RhCu2Mg3 [P4/mmm]
functional: MS-B86bl
volume: 15.4 Å³/atom

In$_2$Ga$_2$BAs$_5$ [I-4m2, tetragonal], +1.5% uniaxial strain parallel to [110]
functional: PET-OMAD-S (machine-learned potential)
volume: 22.8 Å³/atom

ScNbGe [P4/nmm, tetragonal]
functional: TM
volume: 18.7 Å³/atom

LaZnSi [I4$_1$md, tetragonal]
functional: MACE-MPA-0 (machine-learned potential)
volume: 22.4 Å³/atom

AuIn$_3$As$_2$Te$_2$ [P-4m2, tetragonal], at p = 8 GPa
functional: PBEsol
volume: 27.0 Å³/atom

YNi$_3$Ag$_2$ [P6/mmm, hexagonal]
functional: HISS
volume: 15.9 Å³/atom

Sc5InN6 [Pmmm]
functional: vdW-DF3-opt1
volume: 11.4 Å³/atom

NaKH2 [R3m]
functional: MACE-MPA-0+D3(BJ) (machine-learned potential)
volume: 17.3 Å³/atom

Ba$_2$CdCu [R3m, rhombohedral]
functional: HISS
volume: 42.7 Å³/atom

BaSrPt [I4mm]
functional: HISS
volume: 37.0 Å³/atom

GaSc$_2$In$_3$N$_6$ [P3m1, trigonal]
functional: PET-OMat-S (machine-learned potential)
volume: 12.0 Å³/atom

ordered SrSe$_{0.75}$Te$_{0.25}$ [I4/mmm, tetragonal]
functional: r2SCAN
volume: 32.6 Å³/atom

Bi$_2$GeO$_5$ [Cmc2$_1$, orthorhombic]
functional: SG4
volume: 14.4 Å³/atom
measured: volume 14.46 Å³/atom (diffraction)

W$_2$Nb$_2$Ge$_3$Si$_5$ [P4mm, tetragonal]
functional: optB88-vdW
volume: 15.2 Å³/atom

RuNiAl$_2$ [Fm-3m, cubic]
functional: LDA
volume: 12.2 Å³/atom

ordered Mg$_{0.4}$Zn$_{0.6}$Te [I-4m2, tetragonal], +1.5% uniaxial strain parallel to [110]
functional: r2SCAN+D4
volume: 30.4 Å³/atom